Calculated properties

When Li₂O (lithia) (Fm3̄m) is calculated with LAK (remark: doubtful; without LO-TO splitting), the maximum zone-center phonon frequency (no LO-TO splitting) is 403 cm⁻¹. When Li2O (Fm-3m) is measured, the highest zone-centre phonon is 520 cm⁻¹ (antifluorite, powder, Raman spectroscopy). We ran MACE-MPA-0 (machine-learned potential) on Co1 Ni4 Si10 (C2/m) (+3% uniaxial strain parallel to [010]) and found that its E_strain is 5.775 meV/atom and its axial stress under uniaxial loading (tensile positive) is 4.617 GPa. We ran rev-vdW-DF2 on Ge2 O5 Sb2 (P3̄m1) and found that its cell volume per atom is 14.7 Å³/atom. When Bi4 Eu3 Pd3 (I4̄3d) is calculated with PBE+U, the cell volume per atom is 27.8 Å³/atom. When PbGe5C2 (P3m1) (at 4 GPa) is calculated with GGA-PBEsol, the relative volume change is -4.006 %. When Cu2 O3 Sr1 (Cmmm) is calculated with r²SCAN, the distance from strontium to the furthest atom in its first coordination sphere is 2.634 Å. When VNbCB (R3m) (+3% uniaxial strain along [0001], other dimensions held) is calculated with r²SCAN+rVV10, the average DOS within approximately ±0.2 eV of the Fermi level is 0.479 states/eV per atom, the average vF is 3.802 10⁵ m/s, the E_strain is 13.04 meV/atom and the axial stress under uniaxial loading (tensile positive) is 13.15 GPa. When 3C-SiC (F-43m) (+3% biaxial strain in the (111) plane, other dimensions held) is calculated with HSE, the calculated minimum direct band gap is 5.475 eV. Measurements on unstrained SiC (cubic, F-43m) find a smallest direct gap of 6.0 eV (300 K). We ran r²SCAN on a two-dimensional structure of S1 Te1 W1 (under an in-plane biaxial strain of +0.5%) (remark: doubtful) and found that its ionization energy is 4.39 eV. When LiBiHf2O6 (I-42m) is calculated with MACE-MPA-0 (machine-learned potential), the softest optical mode frequency at q = 0 (negative if unstable) is -220.7 cm⁻¹. When ordered Ba₀.₅Sr₀.₅TiO₃ (Fm3̄m) (+3% (001) biaxial strain) is calculated with DFT-LDA (remark: doubtful), the E_strain is 23.86 meV/atom. When Al6 C10 Hf3 V3 (P3̄m1) is calculated with AM05, the calculated band gap is 0.00 eV. When In7 Te10 (R32) (-2.4% (112̄0) biaxial strain) is calculated with PET-MAD-S 1.6 (machine-learned potential), the E_strain is 5.440 meV/atom and the average in-plane stress (tensile positive) is -1.007 GPa. We ran DFT-LDA on spinel mercury thiochromite and found that its cell volume per atom is 18.1 Å³/atom. When Ruddlesden-Popper distrontium stannate (I4/mmm) (+2% (100) biaxial strain, out-of-plane dimension fixed) is calculated with PBE+D3, the CBM effective mass is 0.35 m_0. We ran SevenNet-0 (machine-learned potential) on ordered Mo₀.₅W₀.₅AlN₂ (P3m1) (+1.5% uniaxial strain parallel to [0001]) and found that its E_strain is 2.311 meV/atom and its axial stress under uniaxial loading (tensile positive) is 4.338 GPa. We ran PET-OMAD-S+D3(BJ) (machine-learned potential) on ordered Mg₀.₅Cd₀.₅Se₀.₂₅Te₀.₇₅ (Cm) (-1.6% uniaxial strain parallel to [001]) and found that its cell volume per atom is 30.7 Å³/atom. When Ag1 Al2 Cu1 (P3̄m1) is calculated with EAM (force field), the softest optical mode frequency at q = 0 (negative if unstable) is 109.7 cm⁻¹. We ran GGA-PBE on Fe1 Ga1 O3 (R32) (-2.4% (112̄0) biaxial strain) (remark: not the ground state) and found that its lattice constant a is 5.046 Å, its lattice parameter c is 13.42 Å, its density is 5.718 g/cm^3, its mean NN distance is 1.941 Å, its shortest bond length from Ga to its first coordination sphere is 1.927 Å and its distance from gallium to the furthest atom in its first coordination sphere is 2.125 Å. When unstrained Fe1 Ga1 O3 (phase not stated) is measured, the density is 5.53 g/cm³ (Ga(2-x)Fe(x)O3 with x about 1, orthorhombic). We ran PBE+D3(BJ) on S2 Se2 Ta1 Ti1 (C2/m) (-0.75% (100) biaxial strain) and found that its distance from tantalum to the furthest atom in its first coordination sphere is 2.569 Å and its lattice strain perpendicular to the (100) planes is 0.318 %. When a sheet of GeSb2Se2Te2 (+1.5% biaxial strain in its plane) is calculated with GGA-PBEsol, the CBM effective mass is 0.11 m_0. When Ca1 Cl1 F1 (P4/nmm) (+1.5% (001) biaxial strain) is calculated with GGA-PBE, the calculated band gap is 5.67 eV. We ran GGA-PBE on V6Pd7Zn8Al8 (Fm-3m) and found that its magnetization M is 0.00 Bohr magnetons per atom. We ran HSE on rutile-type zirconium oxide (P4₂/mnm) and found that its calculated band gap is 5.29 eV. Experimentally, ZrO2 (phase not stated) has a band gap of 5.8 eV (gate oxide). When N4 P1 Sc5 (I4/m) is calculated with PET-MAD-S 1.6 (machine-learned potential) (remark: without LO-TO splitting), the maximum zone-center phonon frequency (no LO-TO splitting) is 562 cm⁻¹. When NbGe₂ (niobium digermanide) (I4/mmm) (initialized in the MoSi₂-type phase) is calculated with GGA-PBE, the cell volume per atom is 16.5 Å³/atom. We ran GGA-PBE on ordered ZnS₀.₅Se₀.₅ (P4̄m2) (+2% (001) biaxial strain) (remark: without LO-TO splitting) and found that its maximum zone-center phonon frequency (no LO-TO splitting) is 261 cm⁻¹. We ran PET-OMAD-S (machine-learned potential) on TiSi2-type titanium digermanide ([001]–[010] shear strain: +1.5%) and found that its E_strain is 0.669 meV/atom and its shear stress is 0.962 GPa. We ran GGA-PBE on Hf1 O9 Pb3 Ti2 (P4/mmm) (remark: doubtful) and found that its directional harmonic mean hole mass ⟨1/mh*⟩⁻¹ is 0.451 m_0. When Cs2LiInCl6 (R-3m) is calculated with r²SCAN, the formation energy from the elements is -1.95 eV atom⁻¹. We ran GGA-PBEsol on Ca2 O8 Te1 W1 (I4̄) (-3% (100) biaxial strain) and found that its calculated band gap is 2.34 eV. When ordered CuAl₀.₅Ga₀.₅S₂ (I4̄) is calculated with GGA-PBE, the directional harmonic mean hole mass ⟨1/mh*⟩⁻¹ is 0.530 m_0.